{"formula": "Ga4Al3InAs6Sb2", "sg": "Cm, #8", "xc": "HSE", "theoretical band gap Eg [eV]": 0.96}
{"formula": "ZrTaPt8", "sg": "Cmmm, #65", "xc": "WC", "theoretical band gap Eg [eV]": 0.00}
{"formula": "C2H4FNO", "sg": "P-1, #2", "xc": "LDA", "theoretical band gap Eg [eV]": 4.47}
{"formula": "alpha-PbO", "case": "under uniaxial strain of +2% in the [110] direction", "xc": "HSE", "theoretical band gap Eg [eV]": 1.99, "expt.": "unstrained PbO (tetragonal alpha-PbO, P4/nmm): band gap 1.9 eV (optical measurement)"}
{"formula": "UNi5Si3", "sg": "P4/mmm, #123", "xc": "rev-vdW-DF2", "theoretical band gap Eg [eV]": 0.00}
{"formula": "Ti2Ag", "sg": "I4/mmm, #139", "case": "under uniaxial strain of -2.25% in the [001] direction", "xc": "GGA-PBEsol", "theoretical band gap Eg [eV]": 0.00}
{"formula": "Ti3TaNb2GeSi2", "sg": "Amm2, #38", "xc": "r²SCAN", "theoretical band gap Eg [eV]": 0.00}
{"formula": "LiBi2NbO6", "sg": "R3", "xc": "HSE", "theoretical band gap Eg [eV]": 4.37}
{"formula": "LuNbSe4", "sg": "C2/c", "case": "+1% biaxial strain in the (001) plane, other dimensions held", "xc": "MGGAC", "theoretical band gap Eg [eV]": 0.31}
{"formula": "MnMo5", "sg": "Cmmm", "xc": "GGA-PBEsol", "remark": "not the ground state", "theoretical band gap Eg [eV]": 0.00}
{"formula": "YOF", "sg": "P63/mmc, #194", "xc": "r²SCANh", "theoretical band gap Eg [eV]": 5.43, "expt.": "YOF (R-3m): band gap 7.2 eV (powder)"}
{"formula": "LaCuF6", "sg": "R-3m, #166", "xc": "GGA-PBEsol", "theoretical band gap Eg [eV]": 0.42}